compound & symmetry & case & theory & remark & result & lab value \\
\hline
Sr$_5$PtC$_2$S$_2$ & Pmmm, No. 47 & - & r2SCAN & - & largest site-resolved magnetic moment 0.05 Bohr magnetons; saturation magnetic polarisation J$_s$ 0.00 T; absolute value of the spin polarization at E$_F$ 0.00 % & - \\
Sr2MoOS3 & P1 & - & r2SCAN & the magnetic order is undecided & net magnetization 0.02 μ_B/atom & - \\
Ni3GeO5 & C2/m & - & r2SCAN+U & - & net magnetization 0.00 μ_B/atom & - \\
Zn$_2$VN$_3$ & Cmc2$_1$, No. 36 & - & HSE06 & - & computed band-gap energy 2.35 eV & Zn2VN3 (alloy, P63mc): band gap = 2.15 eV (film, optical transmittance edge) \\
SrSnO$_2$ & P2$_1$/c, No. 14 & - & r2SCAN & - & volume 18.6 Å^3/atom & - \\
K$_9$MnGa$_4$O$_{10}$(OH)$_4$F$_4$ & C222, No. 21 & - & HSE06 & - & computed E$_g$ (direct) 1.17 eV; computed electronic band gap E$_g$ with SOC included 1.17 eV & - \\
Cu$_4$Mn$_3$FeIn$_8$O$_{20}$ & Pm, No. 6 & - & r2SCAN+U & - & volume 12.7 Å^3/atom & - \\
TiIn$_2$C & Pmmn, No. 59 & - & r2SCAN & - & volume 18.2 Å^3/atom & - \\
YGaTiS$_5$ & P$\bar{1}$, No. 2 & spin-restricted & r2SCAN+rVV10 & - & volume 21.4 Å^3/atom & - \\
MgTiO$_2$ & R$\bar{3}$m, No. 166 & - & r2SCAN & - & largest site-resolved magnetic moment 0.82 Bohr magnetons; saturation magnetic polarisation J$_s$ 0.00 T; absolute value of the spin polarization at E$_F$ 0.00 %; energy advantage of parallel spin alignment over the best alternative arrangement -31 meV per magnetic atom & - \\
NaSr$_2$AsI$_2$ & Pmmn, No. 59 & - & r2SCAN & - & net magnetization 0.00 μ_B/atom & - \\
Ru$_6$Si & Cmcm, No. 63 & - & r2SCAN & - & E$_f$ -0.15 eV/atom & - \\
Na$_{19}$Sm$_{13}$Bi$_8$O$_{40}$ & P1, No. 1 & - & r2SCAN+rVV10 & - & D$_{calc}$ 6.55 g cm⁻³; decomposition energy (negative if stable) 42 meV/atom & - \\
ScFe4B & P6/mmm & - & r2SCAN & - & largest site-resolved magnetic moment 2.77 Bohr magnetons; saturation magnetic polarisation J$_s$ 1.30 T; absolute value of the spin polarization at E$_F$ 10 %; energy advantage of parallel spin alignment over the best alternative arrangement 32 meV per magnetic atom & - \\
Co1 Mn1 Sn2 Th1(102) & P4/nmm & - & r2SCAN & - & surface energy γ 1.12 J m⁻² & - \\
Nb4MnC4 & I4/m & (001) surface & r2SCAN & - & electron work function 3.74 eV & - \\
TiW$_2$O$_6$ & P2$_1$/c, No. 14 & - & r2SCAN & - & D$_{calc}$ 8.64 g cm⁻³; decomposition energy (negative if stable) 30 meV/atom; cohesive energy of the solid 6.67 eV/atom; DOS(E$_F$) 0.19 per eV per atom & - \\
Ti$_4$CrFeC$_4$H$_2$ & P4mm, No. 99 & double counting: fixed, bands: r2scan, kelvin: 600 & r2SCAN+DMFT at 600 K with a fixed double counting & - & magnetic-ion character at the poorer band edge in DMFT, set to 0 if gapless or if a wide band determines the gap 0.00 % & - \\
Mg$_2$VO$_3$ & Cm, No. 8 & double counting: following, kelvin: 600 & r2SCAN+DMFT at 600 K & - & magnetic-ion character at the poorer band edge in DMFT, set to 0 if gapless or if a wide band determines the gap 91 % & - \\
Sr$_5$O$_3$ & I4/mmm, No. 139 & - & r2SCAN & - & D$_{calc}$ 4.15 g cm⁻³; decomposition energy (negative if stable) 143 meV/atom; cohesive energy of the solid 4.28 eV/atom; DOS(E$_F$) 0.09 per eV per atom & - \\
Pt$_4$Ge & I4/mmm, No. 139 & - & PBEsol & - & net magnetization 0.00 μ_B/atom & - \\
CsHgF2 & P4/mmm & - & r2SCAN & - & net magnetization 0.00 μ_B/atom & - \\
Bi$_3$V$_{16}$O$_{32}$ & P1, No. 1 & - & a test of r2SCAN+U's magnetic order (no splitting calculated) & not an altermagnet & average altermagnetic spin splitting (HSE06) 0.000 eV & - \\
Sc$_2$ZrO$_5$ & P31m, No. 157 & - & r2SCAN & - & D$_{calc}$ 4.57 g cm⁻³; cohesive energy of the solid 7.24 eV/atom & - \\
orthorhombic SrIrO$_3$ & - & - & r2SCAN & - & largest site-resolved magnetic moment 0.46 Bohr magnetons; saturation magnetic polarisation J$_s$ 0.19 T; absolute value of the spin polarization at E$_F$ 87 %; energy advantage of parallel spin alignment over the best alternative arrangement 18 meV per magnetic atom & - \\
HfZrO4 & Cmmm & - & HSE06 & - & net magnetization 0.00 μ_B/atom & - \\
BaMn$_3$S$_4$ & P3$_1$21, No. 152 & - & r2SCAN & - & magnetisation with non-collinear order allowed 0.05 T; stabilization energy of the lowest collinear or noncollinear state relative to the ferromagnet 165 meV per magnetic atom & - \\
Cu$_2$Be$_2$O$_5$ & Pmna, No. 53 & - & r2SCAN & - & volume 9.3 Å^3/atom & - \\
NbPt$_3$Si & Cmcm, No. 63 & - & r2SCAN & - & volume 15.3 Å^3/atom & - \\
Ru$_2$Cu$_4$Si & Cm, No. 8 & - & r2SCAN & - & D$_{calc}$ 9.46 g cm⁻³; decomposition energy (negative if stable) 60 meV/atom; cohesive energy of the solid 4.82 eV/atom; DOS(E$_F$) 0.37 per eV per atom & - \\
Ga$_2$SiN$_3$ & C2/m, No. 12 & - & r2SCAN & - & net magnetization 0.00 μ_B/atom & - \\
Mn2Ga3 & P4/mmm & (103) surface & r2SCAN & - & surface energy γ 1.17 J m⁻² & - \\